Computed values

crystal & space group & case & method & result & experiment \\
\hline
BaMn$_2$As$_2$ & I4/mmm & at p = 20 GPa & DFT (PBE) & DOS within ~0.2 eV of E$_F$ 0.633 states/eV per atom; spin polarisation near the Fermi level -8.15 %; maximum atom-resolved spin moment 1.852 μ_B & BaMn2As2 (tetragonal ThCr2Si2-type, I4/mmm) at ambient pressure: ordered moment 3.88 μB (for Mn, 10 K, neutron powder diffraction) \\
PdNiGe$_2$ & P2$_1$/m & under biaxial strain of -1.5% in the (010) plane & DFT (PBEsol) & DOS within ~0.2 eV of E$_F$ 0.337 states/eV per atom; E$_{strain}$ 3.401 meV/atom; average in-plane stress (σ$_{xx}$ + σ$_{yy}$)/2 (tensile > 0) -2.128 GPa & - \\